- Ag2RhCu (P4mm): PET-OMat-S (machine-learned potential) ΔH_f 0.13 eV per atom
- Na2LiTaS4 (P-42m): GGA-PBEsol K_0 10 GPa
- TiRe3S6Te2 (P3m1): HSE06+D3(BJ) (remark: doubtful) ΔH_f -0.53 eV per atom
- V2Cu (Fmmm): PET-MAD-S 1.6 (machine-learned potential) lowest Γ-point phonon frequency excluding acoustic modes (imaginary reported as negative) 96.49 cm^-1
- Ag2MgGeTe4 (I-4): PET-MAD-S 1.6 (machine-learned potential) c44 18.43 GPa, polycrystalline Poisson's ratio ν (Hill average) 0.358, longitudinal acoustic velocity (polycrystalline average) 3.346 km s⁻¹, polycrystalline shear wave velocity 1.574 km s⁻¹, θ_D from the mean sound velocity 166.3 K
- ReAlSn (I4mm): SOGGA (remark: without LO-TO splitting) top zone-centre optical mode 363 cm^-1
- In2Ga2PAs3 (R3m), at 1 GPa: PET-OMAD-S (machine-learned potential) lowest Γ-point phonon frequency excluding acoustic modes (imaginary reported as negative) 34.82 cm^-1
- Ac4N2TeSeI2 (Cm): HSE06 (remark: doubtful: it includes the strain energy of another functional's geometry) excess enthalpy over a mechanical mixture of C2/m Ac2NSeI and C2/m Ac2NTeI 10.01 meV per atom
- MgPb2SnTe4 (C2/m): GGA-PBEsol polycrystalline shear wave velocity 1.855 km s⁻¹, θ_D from the mean sound velocity 195.8 K
- V2MoCr (F-43m), -1.5% biaxial strain in the (001) plane: r²SCAN lowest Γ-point phonon frequency excluding acoustic modes (imaginary reported as negative) 243.9 cm^-1
- Hf3ZrN4 (Pmm2): OFR2 (remark: doubtful: it includes the strain energy of another functional's geometry) ΔH_f -1.96 eV per atom
- B20 RuGe, +2% uniaxial strain along [111]: HSE12s theoretical lowest direct band-gap energy E_dir 0.705 eV, strain energy E_s 5.926 meV per atom, axial stress under uniaxial loading (tensile positive) 6.857 GPa; vs experiment: unstrained RuGe (B20 cubic, P213): band gap = 0.15 eV (ceramic, electrical resistivity)